[r2SCAN] F1 H2 Mg1 Rb1 [P4/mmm, No. 123], +2.25% axial strain in the [110] direction: cell volume per atom = 14 Å3/atom
[mBEEF] Fe1 Li3 Nb3 Os2 Sn3 [Imm2, No. 44]: formation energy = -0.3 eV/atom
[rigid-ion Morse (force field)] alpha-PbO2-type tin dioxide [Pbcn, No. 60]: cell volume per atom = 12 Å3/atom [experiment: SnO2 (P42/mnm): volume 11.91 Å³/atom (diffraction)]
[PET-OMat-S (machine-learned potential)] C1 Hf2 N2 Zr1 [Fmmm, No. 69]: cell volume per atom = 12 Å3/atom
[TASK] La2 Li1 Nb1 O6 [R3, No. 146]: calculated lowest direct bandgap = 4.567 eV
[G0W0+BSE] wurtzite beryllium oxide [P6_3mc, No. 186], -1% axial strain in the [1-100] direction: refractive index at 589 nm including excitonic effects = 1.734 [experiment: unstrained BeO (hexagonal, P63mc): refractive index 1.719 (293 K)]
[r²SCAN+D3(BJ)] NaMg2AlS4 [I-42m], +2.4% biaxial strain in the (100) plane, other dimensions held: lowest zone-centre optic mode frequency (negative when imaginary) = 119.1 cm-1, average electronic part of the relative permittivity = 3.726, polarization-averaged long-wavelength refractive index = 1.930
[LDA] Cu2 Sb1 Sn1 [R3m, No. 160] (remark: doubtful: it includes the strain energy of another functional's geometry): formation energy = 0.1 eV/atom
[vdW-DF3-opt1] Ca2 Cd1 O6 Se1 [R3, No. 146], constrained to the Ca2CdTeO6 lattice: calculated lowest direct bandgap = 1.293 eV
[HSE06] half-Heusler TiIrAs [F-43m], at 2 GPa: unit-cell parameter a = 5.857 Å, volumetric mass density = 10.41 g/cm^3, mean NN distance = 2.536 Å, shortest Ir nearest-neighbour distance = 2.536 Å, longest Ir–X distance (X = first-shell neighbor) = 2.536 Å, dilatation ΔV/V = -1.001 %
[PBEsol+DMFT] Hf3 N4 V1 [P-6m2, No. 187]: largest lasting magnetic moment of any d shell in the paramagnetic regime = 0.612 Bohr magnetons, largest instantaneous d-shell magnetic moment = 1.821 Bohr magnetons, quasiparticle mass enhancement = 1.364
[HSE06+D3] HgI2 [Cmc21], at 0.5 GPa: cell volume per atom = 40 Å3/atom [experiment: HgI2 (Cmc21) at ambient pressure: volume 40.75 Å³/atom (diffraction)]
[HSE06] Co2 Ir1 Ni1 Zr2 [C2/m, No. 12]: cell volume per atom = 14 Å3/atom
[PET-OMat-S+D3(BJ) (machine-learned potential)] 2H-WS2 [P63/mmc]: average lattice thermal conductivity at 300 K = 128.7 W/(m K), lattice thermal conductivity perpendicular to the c axis at 300 K = 191.7 W/(m K), lattice thermal conductivity κ_L along c at 300 K = 2.592 W/(m K), average κ_L at 300 K (isotopically pure) = 179.7 W/(m K) [experiment: thermal conductivity 53 W/(m K) (bilayer), thermal conductivity 124 W/(m K) (in the basal plane, 295 K), thermal conductivity 1.7 W/(m K) (along c, 295 K)]
[OFR2] ordered Mg0.4Cd0.6Se [I-4m2, No. 119]: cell volume per atom = 27 Å3/atom
[HSE06+BSE] Na2 O3 Ti1 [Imm2, No. 44]: E_b (lowest direct exciton) = 1.709 eV, energy of the first bright exciton = 3.551 eV, refractive index at 589 nm including excitonic effects = 2.016